First-principles data

Rb$_{2}$TeBr$_{4}$ in I4/mmm, No. 139 (fixed Rb$_{2}$SeBr$_{4}$ cell) was studied in HLE17, where its theoretical VBM–CBM gap equals 2.16 eV.
Within optB88-vdW, MoIr$_{4}$Al$_{5}$ in P4/mmm, No. 123 is found to have a theoretical VBM–CBM gap of 0.00 eV.
Within mBEEF, TiV$_{3}$C$_{2}$ in P3m1, No. 156 (fixed TiTa$_{3}$C$_{2}$ cell) is found to have a theoretical VBM–CBM gap of 0.00 eV.
CaAu3B in P-6m2 was studied in HSE06 hybrid DFT, where its theoretical VBM–CBM gap equals 0.00 eV.
LuNi$_{2}$B$_{2}$C in I4/mmm, No. 139 was studied in HSE06 hybrid DFT, where its theoretical VBM–CBM gap equals 0.00 eV. Experimentally, it has a band gap of 0 eV (a metal, no gap).
Within HSE06+D3(BJ), Hf$_{2}$TiSe$_{3}$Te$_{3}$ in P3m1, No. 156 (uniaxial strain ∥ [11$\bar{2}$0]: +4.5%) is found to have a theoretical VBM–CBM gap of 0.00 eV.
Within WC, MoAlB$_{4}$ in P6/mmm, No. 191 is found to have a theoretical VBM–CBM gap of 0.00 eV.
Within TPSSh, NaMgP in P$\bar{6}$m2, No. 187 is found to have a theoretical VBM–CBM gap of 0.92 eV.
rock-salt LiCl was studied in PBE0, where its theoretical VBM–CBM gap equals 8.71 eV. Measurements on it find an optical gap of 8.6 eV (lowest absorption peak).
Within rSCAN, Ti$_{2}$CuGe in P4/mmm, No. 123 is found to have a theoretical VBM–CBM gap of 0.00 eV.
TlScF$_{6}$ in R$\bar{3}$, No. 148 was studied in HSE06 hybrid DFT, where its theoretical VBM–CBM gap equals 6.30 eV.
Within HSE06 hybrid DFT, Pd$_{2}$GeSb in Pmc2$_{1}$, No. 26 (fixed Rh$_{2}$GeSb cell) is found to have a theoretical VBM–CBM gap of 0.00 eV.
Within HISS, InGaAsSb in Pmm2 is found to have a theoretical VBM–CBM gap of 0.67 eV.
Within optB88-vdW, rhombohedral Bi$_{2}$Te$_{3}$ in R$\bar{3}$m, No. 166 is found to have a theoretical VBM–CBM gap of 0.19 eV. Measurements on it find a band gap of 0.15 eV (300 K).
Sc3ZnGa3Ge2 in P-62m was studied in HSE06 hybrid DFT, where its theoretical VBM–CBM gap equals 0.00 eV.
Within r²SCAN+rVV10, Ga$_{2}$Al$_{2}$Bi$_{3}$Sb in C2, No. 5 is found to have a theoretical VBM–CBM gap of 0.00 eV.
Within PBE0-1/3, GaBAs2 in P-4m2 (at 3 GPa) is found to have a theoretical VBM–CBM gap of 2.30 eV.
MnP-type NiSi in Pnma, No. 62 was studied in HSE12, where its theoretical VBM–CBM gap equals 0.00 eV. As measured, it has a band gap of 0 eV (a metal, no gap).
CdScAlSe$_{3}$Te in P1, No. 1 was studied in HSE06 hybrid DFT, where its theoretical VBM–CBM gap equals 2.42 eV.
Within HSE06 hybrid DFT, orthorhombic KCN in Pmmn, No. 59 (shear strain of +6.75% between the [001] and [100] directions) is found to have a theoretical VBM–CBM gap of 6.83 eV.
AgZrZn2 in Amm2 was studied in HSEsol, where its theoretical VBM–CBM gap equals 0.00 eV.
Ag$_{2}$CdSnS$_{4}$ in Pm, No. 6 was studied in HSE12s, where its theoretical VBM–CBM gap equals 0.49 eV.
Ba2InO3Br in P4/nmm (-2% biaxial strain in the (001) plane) was studied in PBEsol+D3(BJ), where its theoretical VBM–CBM gap equals 1.94 eV.
Within evGW0@PBEsol, MgCdIn4O8 in F-43m is found to have a theoretical VBM–CBM gap of 2.83 eV.